monoclinic AlNbO4 (C2/m) / HISS / calculated minimum vertical band gap: 6.177 eV
CsLaLuF7 (Amm2) / HSE06 / calculated minimum vertical band gap: 8.355 eV
InGa₄PAs₄ (R3m), +1.5% equibiaxial strain in (0001), other strain components zero / MGGAC / calculated minimum vertical band gap: 1.238 eV
Sn2PtS4Se2 (P3m1) / HSEsol / calculated minimum vertical band gap: 1.864 eV
bromellite (BeO), under 6 GPa pressure / PBEsol+D3 / calculated minimum vertical band gap: 7.720 eV [measured: BeO (wurtzite, P63mc) at ambient pressure: band gap 10.6 eV]
ordered Sn₀.₅Si₀.₅O₂ (P2/c) / r²SCAN / calculated minimum vertical band gap: 3.548 eV
MgZnGeS₄ (I-4), -2.4% [110] uniaxial strain / PBEsol+U / calculated minimum vertical band gap: 2.364 eV
Na₂YGaS₄ (I-4) / GW (G0W0@PBEsol) / calculated minimum vertical band gap: 4.723 eV
MgZnGeO₄ (Imma) / DD-r2SCANH+SOC / calculated minimum vertical band gap: 5.585 eV
Rb₂ThSnS₄ (P2/m) / HISS+SOC / calculated minimum vertical band gap: 2.422 eV
HgMgSe2 (Pmc21) / B3PW91 / calculated minimum vertical band gap: 1.899 eV
Sr₂CaGaN₃ (P4/mmm), +5.4% [110]/[001] shear strain / r2SCAN0 / calculated minimum vertical band gap: 1.258 eV / energy difference ΔE with respect to the unstrained lattice: 4.984 meV per atom / stress in shear: 1.624 GPa
Ruddlesden–Popper Cs₃Cd₂Cl₇ / HSE06 / calculated minimum vertical band gap: 4.312 eV
ZnSiPSb (Cc), ε_biax = -1.5% in the (001) plane / HSE06 / calculated minimum vertical band gap: 1.612 eV
AlSb (F-43m), +2% equibiaxial strain in (111), other strain components zero / HSEsol / calculated minimum vertical band gap: 1.685 eV [measured: unstrained AlSb (F-43m): smallest direct gap 2.2 eV (Gamma-point gap)]
Cs2InBiCl6 (Fm-3m) / GW (G0W0@HSE06) / calculated minimum vertical band gap: 2.821 eV
α-CdSO₄, under 2 GPa pressure / LDA / calculated minimum vertical band gap: 3.959 eV
CuInS2 (P3m1) / HSEsol / calculated minimum vertical band gap: 1.801 eV [measured: CuInS2 (I-42d): band gap 1.53 eV (bulk)]
ZrHfSe₂Te₂ (P2/m) / HSE12 (remark: doubtful) / calculated minimum vertical band gap: 0.519 eV
PtPbF₆ (R-3) / HSE12s (remark: doubtful: it relaxed to a cell whose proportions differ from the given one's by over 8%) / calculated minimum vertical band gap: 4.990 eV
BaGeS₂ (Pm) / HSEsol / calculated minimum vertical band gap: 1.562 eV
LaBiAl₂O₆ (Imm2), -1.5% [100] uniaxial strain / RS-DDH+SOC / calculated minimum vertical band gap: 4.804 eV
Al₃GaS₄Te₂ (Cm) / PBEsol (remark: doubtful: the gap is so narrow that the bands may be crossed or inverted) / calculated minimum vertical band gap: 0.132 eV
NaInSTe (Cc) / r2SCAN+SOC / calculated minimum vertical band gap: 1.927 eV
Ca₄ZnO₅ (I4), +3.6% [001]/[110] shear strain / HSE06 / calculated minimum vertical band gap: 4.836 eV / energy difference ΔE with respect to the unstrained lattice: 4.013 meV per atom / stress in shear: 2.735 GPa
Pb4Zn2Se5Te (P-3m1), on the lattice of Pb4Cd2Se5Te / HSE12 / calculated minimum vertical band gap: 0.930 eV
BaSrCdCl₆ (Imm2) / HSE06 / calculated minimum vertical band gap: 4.337 eV / reciprocal of the direction-averaged inverse hole effective mass: 1.464 m₀
Ga₂Se₂Te (I4₁md), -3% strain along [001], no Poisson relaxation / HSEsol / calculated minimum vertical band gap: 2.702 eV / energy difference ΔE with respect to the unstrained lattice: 3.969 meV per atom / tension-positive uniaxial stress: -1.419 GPa
Ag2GaBS4 (I-4) / DD-r2SCANH / calculated minimum vertical band gap: 3.259 eV
Cd₂Hg₂SSe₃ (P3m1) / N12-SX / calculated minimum vertical band gap: 0.557 eV
Mg₂CdZnO₄ (Cm), ε_biax = +0.5% in the (001) plane / HSE06 / calculated minimum vertical band gap: 2.954 eV
InPS4 (I-4) / WC / calculated minimum vertical band gap: 2.375 eV [measured: band gap 3.44 eV]